CdI2 (R-3m): calculated and measured properties

Lattice constant a
- calculated, HSE06+D3: 4.274 Å
- experiment: 4.24 Å (diffraction)

Lattice constant c
- calculated, HSE06+D3: 105.8 Å
- experiment: 102.53 Å (diffraction)

Volume
- calculated, HSE06+D3: 34.26 Å³/atom
- calculated, r²SCAN+rVV10: 35.89 Å³/atom
- calculated, r²SCAN+D3(BJ)-ATM: 36.54 Å³/atom
- calculated, r²SCAN+D3(BJ): 36.21 Å³/atom
- calculated, rVV10: 36.56 Å³/atom
- calculated, PET-OMat-S+D3(BJ) (machine-learned potential): 35.73 Å³/atom
- experiment: 35.47 Å³/atom (diffraction)